Simulation summary

formula; symmetry; case; theory; remark; result; experiment
NbMoCN; P3m1; -; AM05; -; "density of states N(E) averaged over approximately E_F ± 0.2 eV 0.293 states/eV per atom; ⟨v_F⟩ 3.436 10⁵ m/s"; -
TaCo2Ag intermetallic; P4/mmm; -; DFT (PBEsol); doubtful; density of states N(E) averaged over approximately E_F ± 0.2 eV 0.155 states/eV per atom; -
rubidium sodium rhodium fluoride Rb2NaRhF6; Fm-3m; lattice fixed to that of K2NaRhF6; LDA (VWN); -; hole eff. mass (directional harmonic avg.) 6.185 m0; -
brucite MgH2O2; P-3m1; -; GW (G0W0@PBE); -; calculated E_g (direct) 7.465 eV; -
alpha-NaFeO2-type KBiS2; -; lattice fixed to that of TlBiS2; HSE06@PBE; -; calculated bandgap 2.12 eV; KBiS2 (R-3m): optical gap = 1.55 eV (at room temperature, by diffuse reflectance, on a powder)
NbVIr6; Fm-3m; -; DFT (PBE); -; V/N 14.6 A^3/atom; -
zirconium scandium nitride ZrSc3N4; Pm-3m; -; PET-OMAD-S (machine-learned potential); -; B_0 207 GPa; -
LiF; Fm-3m; +2% biaxial strain in the (111) plane, other dimensions held; DFT (PBEsol); -; "E(ε) − E(0) 2.480 meV/atom; ⟨σ_∥⟩ (tension positive) 3.468 GPa"; -
rutile RuO2; -; +1% strain applied along the [001] axis; DFT (PBEsol); -; "density of states N(E) averaged over approximately E_F ± 0.2 eV 0.553 states/eV per atom; unscreened plasma energy averaged over polarisation directions 3.576 eV; basal-plane Drude plasma energy ħω_p 3.571 eV; intraband plasma frequency ω_p (E ∥ c) 3.587 eV; directionally averaged resistivity–mean free path product 12.01 10⁻¹⁶ Ω m²; bulk resistivity × MFP, basal plane 12.35 10⁻¹⁶ Ω m²"; "RuO2 (P42/mnm): plasma energy = 3.16 eV (in the basal plane, for light polarised along a, at 10 K and at room temperature, from optical reflectivity, on a single crystal); unstrained RuO2 (P42/mnm): plasma energy = 5.22 eV (Drude term of Drude-Lorentz fit, bulk)"
NaLuS2; C2/m; -; PET-OMAD-S (machine-learned potential); -; "G_VRH 26.03 GPa; Hill Young's modulus E_H 64.70 GPa; maximum phonon frequency at Γ (simulation cell) 250.8 cm⁻¹; ν (Hill average) 0.243; longitudinal sound speed in the polycrystalline material 3.866 km/s; speed of sound (shear waves, polycrystal) 2.254 km/s"; -
Ni3In2S2 shandite; -; -; DFT (PBEsol); -; "crystallographic density D_x 7.129 g/cm3; average nearest-neighbor distance 2.299 angstrom; a 5.320 angstrom; unit-cell parameter c 13.39 angstrom; average first-shell bond length around the In site 2.725 angstrom"; a = 5.365, c = 13.541 Å (powder XRD)
ordered Mg0.5Zn0.5Se; P3m1; (0001) biaxial strain, ε = -1%; PBEsol on HSE06 bands + SOC; -; "electron mobility (directional average, 300 K) 480.2 cm²/(V s); average electron mobility in the strained plane at 300 K 498.5 cm²/(V s); mobility of electrons along the normal to the strained plane at T = 300 K 443.5 cm²/(V s); μ_h (300 K, directional average) 45.45 cm²/(V s); average μ_h in the strain plane at 300 K 58.88 cm²/(V s); hole mobility μ_h normal to the plane of strain at 300 K 18.60 cm²/(V s)"; -
RbYTe2; R-3m; -; PBE0@PBE; -; calculated bandgap 2.68 eV; -
Zr3Sc; Pm-3m; -; revPBE; -; formation energy from the elements 0.03 eV/atom; -
RuIrGeV; P4mm; -; DFT (PBEsol); -; formation energy from the elements -0.26 eV/atom; -
In2GaP2As; I-4m2; -; PET-OMat-S (machine-learned potential); -; V/N 25.5 A^3/atom; -